Within PBEsol+D3(BJ), GaMg₂PN₄ (space group Pmn2₁) (remark: doubtful: it includes the strain energy of another functional's geometry) is found to have a formation energy of -1.01 eV per atom.

Within LDA, ZrHfPb₂O₆ (space group P1) (remark: doubtful: it includes the strain energy of another functional's geometry) is found to have a formation energy of -2.90 eV per atom.

Within rev-vdW-DF2, Na3Ag3Sb2 (space group R-3m) is found to have a formation energy of -0.22 eV per atom.

Within r2SCAN, AlY₃Sc₂N₆ (space group Cmmm) is found to have a formation energy of -1.77 eV per atom.

Within LDA, Sn2Ge3SeTe4 (space group Imm2) (remark: doubtful: it includes the strain energy of another functional's geometry) is found to have a formation energy of -0.15 eV per atom.

CdKAs (space group P4/nmm) was studied in PBEsol+D3 (remark: doubtful: it includes the strain energy of another functional's geometry), where its formation energy equals -0.42 eV per atom.

Within PET-MAD-S 1.6+D3(BJ) (machine-learned potential), In₂BSb₃ (space group P3m1) is found to have a formation energy of 0.22 eV per atom.

Ti₂Zr₂C₃ (space group R-3m) was studied in vdW-DF-cx (remark: doubtful: it includes the strain energy of another functional's geometry), where its formation energy equals -0.83 eV per atom.

Within SCAN, Ba2AgN (space group R3m) is found to have a formation energy of -0.46 eV per atom.

Fr2MoAgCl6 (space group Fm-3m) was studied in PBEsol, where its formation energy equals -1.28 eV per atom.

ordered NaBr₀.₂I₀.₈ (space group I4/mmm) was studied in rSCAN (remark: doubtful: it includes the strain energy of another functional's geometry), where its formation energy equals -1.63 eV per atom.

Mg₅HgCdS₇ (space group R3m) was studied in PBEsol, where its formation energy equals -1.13 eV per atom.

Within HSE06, CuCd₅ (space group P-3m1) is found to have a formation energy of 0.04 eV per atom.

Experiment gives PbSrO3 (Pnma) a formation enthalpy of -949.4 kJ/mol (powder, 298.15 K, isoperibol solution calorimetry in 6M HCl). PbSrO₃ (space group C2/m) was studied in HSE06, where its formation energy equals -1.65 eV per atom.

Within optB86b-vdW, Mg₂Cd₂SeTe₃ (space group R3m) (remark: doubtful: it includes the strain energy of another functional's geometry) is found to have a formation energy of -0.66 eV per atom.

Within r2SCAN+D4+SOC, ordered P₂Se₀.₂₅S₀.₇₅ (space group P1) (remark: doubtful: it includes the strain energy of another functional's geometry) is found to have a formation energy of -0.05 eV per atom.

Within PBEsol, MoZr₅Si₄ (space group P4/m) is found to have a formation energy of -0.91 eV per atom.

Within PET-OMat-S (machine-learned potential), SnCd₂Se₂S₂ (space group Fmm2) is found to have a formation energy of -0.50 eV per atom.

InScY₂N₄ (space group Cmmm) was studied in vdW-DF, where its formation energy equals -1.48 eV per atom.

When CoSb2 (P21/c) is measured, the formation enthalpy is -54 kJ/mol (298 K). CoSb2 (space group I4/mcm) was studied in LDA, where its formation energy equals 0.19 eV per atom.

Nb4GeC2Sb (space group P-6m2) was studied in OFR2, where its formation energy equals -0.56 eV per atom.

Within WC, Cu₂LaB₂C (space group I4/mmm) is found to have a formation energy of -0.25 eV per atom.

Si4S7O (space group P1) was studied in MACE-MPA-0 (machine-learned potential), where its formation energy equals -0.83 eV per atom.

Ru₂LaSi₂N (space group I4/mmm) was studied in PBEsol, where its formation energy equals -0.95 eV per atom.

Hf3NbRh2 (space group P4/mmm) was studied in vdW-DF2, where its formation energy equals -0.60 eV per atom.

LuBa₂O₃F (space group P4/nmm) was studied in SOGGA, where its formation energy equals -3.24 eV per atom.

Ni₂RuMo (space group Pmm2) was studied in r2SCAN, where its formation energy equals 0.03 eV per atom.

ZnAlPSe (space group R3m) was studied in LDA, where its formation energy equals -0.63 eV per atom.

Within PBEsol, Zn₂RhGd₃ (space group P4/mmm) is found to have a formation energy of -0.48 eV per atom.

Pb₂Ag₂Se₃ (space group C2/m) was studied in r2SCAN, where its formation energy equals -0.39 eV per atom.

Within optB88-vdW, BaGe₂Br₆ (space group C2/m) (remark: doubtful: it includes the strain energy of another functional's geometry) is found to have a formation energy of -1.39 eV per atom.

Ga₂AgAsSe₂ (space group I-4m2) was studied in BEEF-vdW, where its formation energy equals -0.40 eV per atom.